DFT results

| Formula | Space group | System | Functional | Remark | Result | expt. |
|---|---|---|---|---|---|---|
| NiSi2 | Fm-3m | neutral C interstitial, 24-atom cell | AM05 | - | density of states N(E) averaged over approximately EF ± 0.4 eV 0.271 states/eV per atom | - |
| beta-silicon nitride(0001) surface | - | 5.8 Å film | HSE06@PBE | - | valence band maximum below the vacuum level 7.07 eV | - |
| SiO2 | P6322 | - | PBEsol | - | theoretical largest spacing between adjacent energy levels near the Fermi level 5.528 eV; theoretical HOMO-LUMO energy gap ΔEHL 5.528 eV | SiO2 (quartz, P3121): band gap 9.0 eV (approximate) |
| GaAs | - | (110) film, about 10 Å thick | r2SCAN | - | electron affinity (EA) 4.07 eV | - |
| CrMo₃N₄(10-10) surface | P-3m1 | 7.3 Å film | PBEsol | doubtful | surface formation energy 2.35 J/m2 | - |
| AlCu | R-3m | (11-20) surface, 5.5 Å film | LDA | - | workfunction 4.00 eV | - |
| BiSb₃Te₆ | Cm | neutral Bi_Sb defect (site 3 of 3), 30-atom cell | PBEsol | - | mean outward displacement of first-shell atoms from the defect site 0.051 Å; max. displacement of host atoms 0.069 Å | - |
| β-gallium(II) sulfide | - | freestanding sheet, 4 layers | r2SCAN | - | electron affinity (EA) 3.93 eV | - |
| Bi₃Se₄ | R-3m | As_Bi defect (site 1 of 2), 1 in 12 | PBE+D3 | - | density of states N(E) averaged over approximately EF ± 0.4 eV 0.335 states/eV per atom | - |
| Mg2CeLa | Fm-3m | - | PBEsol | - | average electron speed at the Fermi level 0.893 10⁵ m/s; max. atomic spin moment ms 0.706 μB | - |
| PtTe(10-11) surface | R-3m | 13.5 Å film | PBE | doubtful | density of states N(E) averaged over approximately EF ± 0.2 eV 0.525 states/eV per atom | - |
| Ge₂Mn₆Sn₄Y | P6/mmm | - | PW91 | - | total magnetic moment per atom 0.94 μB/atom | saturation moment per atom 0.9846 μB (hexagonal, Ge on 2c, single crystal, 1.8 K, DC magnetization) |
| Al₃Na₇O₈ | P-1 | neutral V_Na defect (site 7 of 7), 36-atom cell | r²SCAN+rVV10 | - | net spin magnetisation per cell 1 μB; max. atomic spin moment ms 0.169 μB | - |
| L10 FePt | P4/mmm | (101) surface, 10.9 Å film | PBEsol | - | surface formation energy 2.11 J/m2 | - |
| Ag₃CdSnZn₃ | Pmm2 | Sb_Sn defect, 1 in 4 | PBEsol | - | a-axis lattice constant 3.145 Å; lattice constant b 8.345 Å; unit-cell edge length c 5.464 Å; mean dopant-site bond length (CN = 14) 3.172 Å; per-atom volume change ΔV/V0 0.539 % | - |
| WSiC2 | P3m1 | (11-20) surface, 7.8 Å film | PBE | - | surface formation energy 1.98 J/m2 | - |
| CoNiSiSn(110) surface | P4mm | 6.8 Å film | LDA | - | mean nearest-neighbour distance 2.314 Å; extent of the slab's atomic coordinates along the surface normal 5.052 Å; smallest interatomic separation 2.176 Å | - |
| hafnium orthosilicate (HfSiO₄) | I4₁/amd | (110) facet, 9.3 Å film | r2SCAN | doubtful: it includes the strain energy of another functional's geometry | surface formation energy 1.52 J/m2 | - |
| Ag6InSn | P4/mmm | neutral In-on-Ag antisite (next to 8 Ag and 4 In), 32-atom cell, from the pure elements | MACE-MPA-0 (machine-learned potential) | - | ΔEf 0.17 eV | - |
| ordered Sn₀.₂₅Ge₀.₇₅ | Cm | neutral Sn_Ge defect (site 2 of 9), 24-atom cell | PBEsol | - | mean outward displacement of first-shell atoms from the defect site 0.113 Å; max. displacement of host atoms 0.157 Å | - |
| α-stannous oxide | P4/nmm | freestanding sheet, 2 layers | BLYP | - | electron affinity (EA) 3.13 eV | SnO (P4/nmm): electron affinity 3.8 eV (printed film about 4 nm thick, UPS) |
| stannite Cu2HgGeS4 | I-42m | neutral Ge-on-Hg antisite, under +1.5% of biaxial strain in the (001) plane, 32-atom cell, from the pure elements | LDA | doubtful: it includes the strain energy of another functional's geometry | ΔEf 0.72 eV | - |
| Ge₂Pd₆Si | P-62m | - | PBE | without LO-TO splitting | highest-frequency Γ mode without LO–TO splitting 345 cm⁻¹ | - |
| Ca2MgPtPd | Imm2 | - | PBE | - | atomic volume 22.8 Å3/atom | - |